orthorhombic Mn-Fe-Pt-Ni compound Mn2Fe3Pt2Ni (Pmm2, #25); DFT-HSE06 (remark: not the ground state; doubtful: it relaxed to a cell whose proportions differ from the given one's by over 8%); DOS within ~0.2 eV of EF 0.227 states/eV per atom; spin polarization near EF -7.66 %; maximum site-projected spin moment 4.225 Bohr magnetons
hexagonal titanium molybdenum ruthenium nitride (Ti2MoRuN4) (P-6m2, #187); SevenNet-l3i5 (machine-learned potential); cell volume per atom 10.3 Å³ per atom
monoclinic zirconium platinum selenide (ZrPt2Se6) (C2/m, #12), +1.2% (001) biaxial strain; r²SCAN+D3(BJ); cell volume per atom 23.0 Å³ per atom
orthorhombic Ta-W-Co-Ni compound Ta2WCo5Ni4 (Pmm2, #25); DFT-PBEsol; cell volume per atom 11.6 Å³ per atom
rock-salt scandium(III) nitride, +1.5% (110) biaxial strain, out-of-plane dimension fixed; OFR2; strain energy 7.655 meV/atom; average in-plane stress (σxx + σyy)/2 (tensile > 0) 7.596 GPa
orthorhombic MnGa2PO8 (Cmmm, #65); DFT-PBEsol; longitudinal acoustic velocity (polycrystalline average) 8.263 km s⁻¹; vt (polycrystal) 4.659 km s⁻¹; Debye temperature ΘD from the average sound velocity 738.3 K
mu-Ta6Ni7; DFT-PBEsol; DOS within ~0.4 eV of EF 1.002 states/eV per atom; G_VRH 109.1 GPa; Hill Young's modulus EH 283.9 GPa; C11 400.8 GPa; C12 172.4 GPa; C13 144.0 GPa
monoclinic Fe-Co-Mn compound Fe2CoMn3 (P2/m, #10), under 12 GPa; v2-sregTM; calculated bandgap energy 0.00 eV
rhombohedral Sc-Rh-Zn-Sn compound Sc2Rh4ZnSn (R-3m, #166); DFT-PBEsol; bulk elastic modulus 176 GPa
tetragonal UPSe (P4/nmm, #129); DFT (LDA); net magnetization 0.64 μ_B/atom; vs measured: UPSe (I4/mmm): saturation moment per atom = 0.3433 μB (5 K, spontaneous moment from easy-axis magnetisation)
Li7Mn5O12 (P2/m), -2% biaxial strain in the (100) plane; DFT-PBEsol; largest Mn–ligand distance in the first coordination shell 1.956 Å; perpendicular strain ε⊥ along the (100) normal 1.078 %
hexagonal ZrSiC2 (P63mc, #186); DFT-PBEsol; calculated smallest valence-to-conduction band gap at the same k-point 0.638 eV
trigonal Pb3Sn3S4Se2 (P3m1, #156); CAM-B3LYP (remark: doubtful: it relaxed to a cell whose proportions differ from the given one's by over 8%); cell volume per atom 29.2 Å³ per atom
rhombohedral lead molybdenum tungsten oxide (Pb6MoW3O18) (R3, #146), constrained to the Ba6MoW3O18 lattice; DFT-PBEsol (remark: doubtful); average electron effective mass 5.66 m_e
tetragonal ordered Nb0.75Ta0.25Co (P4/mmm, #123); DFT-PBEsol; calculated bandgap energy 0.00 eV
tetragonal neptunium iridium silicide (NpIr2Si2) (P4/nmm, #129); WC (remark: not the ground state); net magnetization 0.70 μ_B/atom
cubic Ti-Cu compound Ti3Cu (Pm-3m, #221), +1% (110) biaxial strain; DFT-PBEsol; density ρ 5.701 g/cm^3; avg. NN distance rNN 2.726 Å; min. Ti–1NN distance 2.726 Å; largest Ti–ligand distance in the first coordination shell 2.798 Å
orthorhombic zirconium nickel germanide (Zr3Ni4Ge4) (Immm, #71), applied [100]–[010] shear of +1.5%; SCAN+rVV10; DOS within ~0.4 eV of EF 0.402 states/eV per atom
rhombohedral indium selenide (In3Se4) (R-3m, #166); optB88-vdW; calculated bandgap energy 0.00 eV; vs measured: In3Se4 (phase not stated): optical gap = 0.55 eV (approximate, self-doped n-type)
orthorhombic Ca-Ir-Ga-Sn compound CaIrGaSn (Cmc21, #36), under 1.5 GPa; DFT-r2SCAN; a-axis lattice constant 4.269 Å; lattice constant b 10.50 Å; unit cell dimension c 7.224 Å; density ρ 8.628 g/cm^3; avg. NN distance rNN 2.711 Å; min. Ga–1NN distance 2.603 Å
orthorhombic Co3NP (Cmcm, #63); DFT-PBEsol; ΔHf -0.33 eV per atom
Be2Zn3SSe4 (R3m); MACE-MPA-0 (machine-learned potential); lowest zone-centre optic mode frequency (negative when imaginary) 43.11 1/cm
tetragonal ordered GaP0.75Sb0.25 (I-42m, #121); GFN1-xTB (tight binding); cell volume per atom 23.8 Å³ per atom
monoclinic zirconium platinum selenide (Zr3Pt2Se10) (C2/m, #12); PET-OMat-S (machine-learned potential) (remark: doubtful: it includes the strain energy of another functional's geometry); ΔHf -0.94 eV per atom
tetragonal GeSi2C2Sn (I-4m2, #119); DFT-r2SCAN; ΔHf 0.42 eV per atom
TiSnS2Se2 (Cm), -0.8% uniaxial strain along [010]; r²SCAN+D3(BJ); largest Sn–ligand distance in the first coordination shell 2.699 Å; mean transverse normal strain 0.239 %
trigonal SnS2O6 (P-3m1, #164); SevenNet-l3i5+D3(BJ) (machine-learned potential); cell volume per atom 14.7 Å³ per atom
RuCu3Al3 (R3m); DFT-r2SCAN; a-axis lattice constant 2.750 Å; unit cell dimension c 43.18 Å; density ρ 6.566 g/cm^3; avg. NN distance rNN 2.537 Å
monoclinic elemental selenium (C2/c, #15); LC-ωPBE (remark: doubtful: the cell may not be fully relaxed); calculated smallest valence-to-conduction band gap at the same k-point 6.783 eV; vs measured: Se (P3221): smallest direct gap = 1.95 eV (at an unstated temperature)
orthorhombic Ti4CN3 (Cmmm, #65), uniaxial [010] strain of -0.8%; DFT-PBEsol; DOS within ~0.2 eV of EF 0.358 states/eV per atom; strain energy 1.166 meV/atom; uniaxial normal stress (compression negative) -4.595 GPa
monoclinic CaIn2SiO6 (Cc, #9), under 8 GPa; HSE12; calculated bandgap energy 4.42 eV
triclinic BaAg2TiTeS2Se (P1, #1); optB88-vdW (remark: doubtful: it includes the strain energy of another functional's geometry); ΔHf -1.02 eV per atom